First-principles data

When B2 TiNi [Pm-3m] is calculated with vdW-DF3-opt2, the lattice constant a is 2.984 angstrom. As measured, it has a = 3.015 Å. When TlTaS3 [Pnma] is calculated with r2SCAN+D3, the lattice constant a is 9.207 angstrom, the lattice parameter b is 3.502 angstrom and the lattice parameter c is 14.272 angstrom. As measured, it has a = 9.228, b = 3.503, c = 14.209 Å (diffraction, on the paper's own axes).